crystal	space group	method	maximum local magnetic moment [μ_B]	saturation magnetic polarisation J_s [T]	magnitude of the spin polarization at the Fermi level [%]	energy gain of the FM state over the most stable alternative spin configuration [meV per magnetic atom]	experiment
As2Mn3	No. 26	r2SCAN	4.04	0.00	0.0	-307	As2Mn3 (C2/m): ordered moment = 4.48 μB (for Mn, give or take 0.13, the largest of four Mn sites, at 3 K, by neutron diffraction, on a powder), saturation moment per atom = 0.1938 μB (magnetometry)